Calculated properties

Compound	Symmetry	Case	Theory	Result	expt.
YAg3Al2	P6/mmm	-	r2SCAN meta-GGA	maximum phonon frequency ω_max at the Gamma point (no NAC) 304 cm⁻¹; min. optical phonon freq. 44 cm⁻¹; in-phase vibration frequency of Y and its periodic replicas 104 cm⁻¹	-
KBC4N4	I41/a	-	r2SCAN meta-GGA	maximum phonon frequency ω_max at the Gamma point (no NAC) 2301 cm⁻¹; wavenumber of the most intense Raman band in the 120–400 cm⁻¹ region 121 cm⁻¹; scattering efficiency S of the strongest band at Raman shifts from 120 to 400 cm⁻¹ 52.5 10⁻⁹ per cm and steradian; total Raman efficiency S_tot in the 120–400 cm⁻¹ window without LO lines 134.5 10⁻⁹ per cm and steradian; Raman area ratio A_peak/A_total (strongest peak within 120–400 cm⁻¹ over full spectrum) 13 %	-
NaBeSb	P63/mmc	-	r2SCAN meta-GGA	maximum phonon frequency ω_max at the Gamma point (no NAC) 528 cm⁻¹; ν (strongest Raman line) 528 cm⁻¹; differential Raman cross-section per unit volume of the most intense peak above 50 cm⁻¹ 2242.2 10⁻⁹ per cm and steradian; differential Raman cross-section per unit volume summed over all non-LO lines above 50 cm⁻¹ 2242.2 10⁻⁹ per cm and steradian; contribution of the strongest Raman mode to the total peak area above 50 cm⁻¹ (without longitudinal optical modes) 100 %	-
KSb(PO4)2	R-3	-	r2SCAN meta-GGA	maximum phonon frequency ω_max at the Gamma point (no NAC) 1287 cm⁻¹; wavenumber of the most intense Raman band in the 120–400 cm⁻¹ region 393 cm⁻¹; scattering efficiency S of the strongest band at Raman shifts from 120 to 400 cm⁻¹ 257.7 10⁻⁹ per cm and steradian; total Raman efficiency S_tot in the 120–400 cm⁻¹ window without LO lines 337.4 10⁻⁹ per cm and steradian; Raman area ratio A_peak/A_total (strongest peak within 120–400 cm⁻¹ over full spectrum) 56 %	-
CrSiAs	C2/m	-	r2SCAN meta-GGA	maximum phonon frequency ω_max at the Gamma point (no NAC) 432 cm⁻¹; min. optical phonon freq. 153 cm⁻¹; r.m.s. frequency √⟨ω²⟩ of the vibrational modes 253 cm⁻¹	-
matlockite-type barium fluorochloride	P4/nmm	-	r2SCAN+rVV10	maximum phonon frequency ω_max at the Gamma point (no NAC) 291 cm⁻¹; wavenumber of the most intense Raman band in the 120–400 cm⁻¹ region 255 cm⁻¹; scattering efficiency S of the strongest band at Raman shifts from 120 to 400 cm⁻¹ 24.3 10⁻⁹ per cm and steradian; total Raman efficiency S_tot in the 120–400 cm⁻¹ window without LO lines 71.0 10⁻⁹ per cm and steradian; Raman area ratio A_peak/A_total (strongest peak within 120–400 cm⁻¹ over full spectrum) 33 %	-
SrCO3 (strontium carbonate)	P63mc	-	r2SCAN meta-GGA	maximum phonon frequency ω_max at the Gamma point (no NAC) 1472 cm⁻¹; wavenumber of the most intense Raman band in the 120–400 cm⁻¹ region 151 cm⁻¹; scattering efficiency S of the strongest band at Raman shifts from 120 to 400 cm⁻¹ 98.4 10⁻⁹ per cm and steradian; total Raman efficiency S_tot in the 120–400 cm⁻¹ window without LO lines 142.9 10⁻⁹ per cm and steradian; Raman area ratio A_peak/A_total (strongest peak within 120–400 cm⁻¹ over full spectrum) 50 %	SrCO3 (Pnma): highest zone-centre phonon = 1546 cm⁻¹ (298 K, Raman spectroscopy)
ScCoGa5	P4/mmm	-	r2SCAN meta-GGA	maximum phonon frequency ω_max at the Gamma point (no NAC) 283 cm⁻¹; min. optical phonon freq. 99 cm⁻¹; in-phase vibration frequency of Sc and its periodic replicas 223 cm⁻¹	-
Al(H2PO2)3	R-3	-	r2SCAN meta-GGA	maximum phonon frequency ω_max at the Gamma point (no NAC) 2500 cm⁻¹; wavenumber of the most intense Raman band in the 700–1400 cm⁻¹ region 1119 cm⁻¹; scattering efficiency S of the strongest band at Raman shifts from 700 to 1400 cm⁻¹ 71.3 10⁻⁹ per cm and steradian; total Raman efficiency S_tot in the 700–1400 cm⁻¹ window without LO lines 176.6 10⁻⁹ per cm and steradian; Raman area ratio A_peak/A_total (strongest peak within 700–1400 cm⁻¹ over full spectrum) 12 %	-
Li2SrMg3	P6/mmm	-	r2SCAN meta-GGA	maximum phonon frequency ω_max at the Gamma point (no NAC) 350 cm⁻¹; min. optical phonon freq. 85 cm⁻¹; in-phase vibration frequency of Sr and its periodic replicas 79 cm⁻¹	-
BaSn(PO4)2	R-3	-	r2SCAN meta-GGA	maximum phonon frequency ω_max at the Gamma point (no NAC) 1174 cm⁻¹; wavenumber of the most intense Raman band in the 120–400 cm⁻¹ region 376 cm⁻¹; scattering efficiency S of the strongest band at Raman shifts from 120 to 400 cm⁻¹ 163.0 10⁻⁹ per cm and steradian; total Raman efficiency S_tot in the 120–400 cm⁻¹ window without LO lines 204.6 10⁻⁹ per cm and steradian; Raman area ratio A_peak/A_total (strongest peak within 120–400 cm⁻¹ over full spectrum) 58 %	-
Cu2ZnS3	P63/mmc	-	r2SCAN meta-GGA	maximum phonon frequency ω_max at the Gamma point (no NAC) 374 cm⁻¹	-
RaHBr	P4/nmm	-	r2SCAN meta-GGA	maximum phonon frequency ω_max at the Gamma point (no NAC) 831 cm⁻¹; position of the strongest IR band 683 cm⁻¹; relative contribution of the strongest band to the total infrared intensity 70 %; IR intensity of the strongest mode 2482 km/mol per formula unit; volume-normalised total infrared band strength 42.64 km/mol per Å³	-
NaGaS2	C2/c	window: 120 400	r2SCAN meta-GGA	maximum phonon frequency ω_max at the Gamma point (no NAC) 400 cm⁻¹	-
TeOF2	Cmcm	-	r2SCAN meta-GGA	maximum phonon frequency ω_max at the Gamma point (no NAC) 685 cm⁻¹; wavenumber of the most intense Raman band in the 120–400 cm⁻¹ region 213 cm⁻¹; scattering efficiency S of the strongest band at Raman shifts from 120 to 400 cm⁻¹ 382.9 10⁻⁹ per cm and steradian; total Raman efficiency S_tot in the 120–400 cm⁻¹ window without LO lines 646.5 10⁻⁹ per cm and steradian; Raman area ratio A_peak/A_total (strongest peak within 120–400 cm⁻¹ over full spectrum) 35 %	-
Sn2OF2	C2/m	-	r2SCAN+rVV10	maximum phonon frequency ω_max at the Gamma point (no NAC) 638 cm⁻¹; wavenumber of the most intense Raman band in the 120–400 cm⁻¹ region 208 cm⁻¹; scattering efficiency S of the strongest band at Raman shifts from 120 to 400 cm⁻¹ 489.8 10⁻⁹ per cm and steradian; total Raman efficiency S_tot in the 120–400 cm⁻¹ window without LO lines 1323.3 10⁻⁹ per cm and steradian; Raman area ratio A_peak/A_total (strongest peak within 120–400 cm⁻¹ over full spectrum) 22 %	-
BaSn3	P63/mmc	-	r2SCAN meta-GGA	maximum phonon frequency ω_max at the Gamma point (no NAC) 146 cm⁻¹; min. optical phonon freq. 53 cm⁻¹; in-phase vibration frequency of Ba and its periodic replicas 75 cm⁻¹	-
Sr3Hf2(CN2)7	C2221	-	r2SCAN meta-GGA	maximum phonon frequency ω_max at the Gamma point (no NAC) 2253 cm⁻¹; wavenumber of the most intense infrared band in the 1800–2500 cm⁻¹ region 2076 cm⁻¹; fraction of the full-spectrum IR intensity in the strongest line between 1800 and 2500 cm⁻¹ 37 %; IIR of the most intense line in the range 1800–2500 cm⁻¹ 17920 km/mol per formula unit; volume-normalized sum of IR mode intensities from 1800 to 2500 cm⁻¹ 89.96 km/mol per Å³	-
KAlW2O8 (potassium aluminum tungstate)	P-3m1	-	r2SCAN meta-GGA	maximum phonon frequency ω_max at the Gamma point (no NAC) 1048 cm⁻¹; wavenumber of the most intense Raman band in the 120–400 cm⁻¹ region 384 cm⁻¹; scattering efficiency S of the strongest band at Raman shifts from 120 to 400 cm⁻¹ 108.5 10⁻⁹ per cm and steradian; total Raman efficiency S_tot in the 120–400 cm⁻¹ window without LO lines 170.5 10⁻⁹ per cm and steradian; Raman area ratio A_peak/A_total (strongest peak within 120–400 cm⁻¹ over full spectrum) 30 %	-
orthorhombic potassium thiocyanate	-	-	r2SCAN meta-GGA	maximum phonon frequency ω_max at the Gamma point (no NAC) 2084 cm⁻¹; wavenumber of the most intense Raman band in the 700–1400 cm⁻¹ region 793 cm⁻¹; scattering efficiency S of the strongest band at Raman shifts from 700 to 1400 cm⁻¹ 52.7 10⁻⁹ per cm and steradian; total Raman efficiency S_tot in the 700–1400 cm⁻¹ window without LO lines 61.1 10⁻⁹ per cm and steradian; Raman area ratio A_peak/A_total (strongest peak within 700–1400 cm⁻¹ over full spectrum) 6 %	-
K2ZnCH6	Pnma	-	r2SCAN meta-GGA	maximum phonon frequency ω_max at the Gamma point (no NAC) 3050 cm⁻¹; scattering efficiency S of the strongest band at Raman shifts from 700 to 1400 cm⁻¹ 19.8 10⁻⁹ per cm and steradian; total Raman efficiency S_tot in the 700–1400 cm⁻¹ window without LO lines 100.8 10⁻⁹ per cm and steradian; Raman area ratio A_peak/A_total (strongest peak within 700–1400 cm⁻¹ over full spectrum) 3 %	-
LaAg2Si2	I4/mmm	-	r2SCAN meta-GGA	maximum phonon frequency ω_max at the Gamma point (no NAC) 419 cm⁻¹; min. optical phonon freq. 93 cm⁻¹; in-phase vibration frequency of La and its periodic replicas 101 cm⁻¹	-
PbFCl-type calcium hydride chloride	P4/nmm	-	r2SCAN+rVV10	maximum phonon frequency ω_max at the Gamma point (no NAC) 1055 cm⁻¹; ν (strongest Raman line) 168 cm⁻¹; differential Raman cross-section per unit volume of the most intense peak above 50 cm⁻¹ 53.9 10⁻⁹ per cm and steradian; differential Raman cross-section per unit volume summed over all non-LO lines above 50 cm⁻¹ 128.4 10⁻⁹ per cm and steradian; contribution of the strongest Raman mode to the total peak area above 50 cm⁻¹ (without longitudinal optical modes) 42 %	-
4H-gallium nitride	-	-	r2SCAN+rVV10	maximum phonon frequency ω_max at the Gamma point (no NAC) 722 cm⁻¹; position of the strongest IR band 555 cm⁻¹; relative contribution of the strongest band to the total infrared intensity 65 %; IR intensity of the strongest mode 1163 km/mol per formula unit; volume-normalised total infrared band strength 79.07 km/mol per Å³	GaN (F-43m): highest zone-centre phonon = 552 cm⁻¹
SrPb2F6	P-3m1	-	r2SCAN meta-GGA	maximum phonon frequency ω_max at the Gamma point (no NAC) 323 cm⁻¹; wavenumber of the most intense Raman band in the 120–400 cm⁻¹ region 267 cm⁻¹; scattering efficiency S of the strongest band at Raman shifts from 120 to 400 cm⁻¹ 19.8 10⁻⁹ per cm and steradian; total Raman efficiency S_tot in the 120–400 cm⁻¹ window without LO lines 52.4 10⁻⁹ per cm and steradian; Raman area ratio A_peak/A_total (strongest peak within 120–400 cm⁻¹ over full spectrum) 36 %	-
SrNb2O6 (strontium metaniobate)	P-31m	-	r2SCAN meta-GGA	maximum phonon frequency ω_max at the Gamma point (no NAC) 743 cm⁻¹	-
Rb2CdBr4	I4/mmm	-	r2SCAN+rVV10	maximum phonon frequency ω_max at the Gamma point (no NAC) 180 cm⁻¹; wavenumber of the most intense Raman band in the 120–400 cm⁻¹ region 133 cm⁻¹; scattering efficiency S of the strongest band at Raman shifts from 120 to 400 cm⁻¹ 141.2 10⁻⁹ per cm and steradian; total Raman efficiency S_tot in the 120–400 cm⁻¹ window without LO lines 141.2 10⁻⁹ per cm and steradian; Raman area ratio A_peak/A_total (strongest peak within 120–400 cm⁻¹ over full spectrum) 98 %	-
LiSrH2F	P-3m1	-	r2SCAN meta-GGA	maximum phonon frequency ω_max at the Gamma point (no NAC) 1248 cm⁻¹; position of the strongest IR band 607 cm⁻¹; relative contribution of the strongest band to the total infrared intensity 48 %; IR intensity of the strongest mode 2975 km/mol per formula unit; volume-normalised total infrared band strength 112.53 km/mol per Å³	-
LiGeCl3	R3c	-	r2SCAN meta-GGA	maximum phonon frequency ω_max at the Gamma point (no NAC) 272 cm⁻¹; wavenumber of the most intense Raman band in the 120–400 cm⁻¹ region 149 cm⁻¹; scattering efficiency S of the strongest band at Raman shifts from 120 to 400 cm⁻¹ 465.0 10⁻⁹ per cm and steradian; total Raman efficiency S_tot in the 120–400 cm⁻¹ window without LO lines 1582.6 10⁻⁹ per cm and steradian; Raman area ratio A_peak/A_total (strongest peak within 120–400 cm⁻¹ over full spectrum) 9 %	-
Al4Te3SBr4	P1	-	r2SCAN+rVV10	maximum phonon frequency ω_max at the Gamma point (no NAC) 430 cm⁻¹; wavenumber of the most intense Raman band in the 120–400 cm⁻¹ region 124 cm⁻¹; scattering efficiency S of the strongest band at Raman shifts from 120 to 400 cm⁻¹ 427.6 10⁻⁹ per cm and steradian; total Raman efficiency S_tot in the 120–400 cm⁻¹ window without LO lines 956.6 10⁻⁹ per cm and steradian; Raman area ratio A_peak/A_total (strongest peak within 120–400 cm⁻¹ over full spectrum) 26 %	-
LaPd3Si2	P6/mmm	-	r2SCAN meta-GGA	maximum phonon frequency ω_max at the Gamma point (no NAC) 335 cm⁻¹; min. optical phonon freq. 35 cm⁻¹; in-phase vibration frequency of La and its periodic replicas 86 cm⁻¹	-
SrHg2Ge2	I4/mmm	-	r2SCAN meta-GGA	maximum phonon frequency ω_max at the Gamma point (no NAC) 239 cm⁻¹; min. optical phonon freq. 23 cm⁻¹; in-phase vibration frequency of Sr and its periodic replicas 70 cm⁻¹	-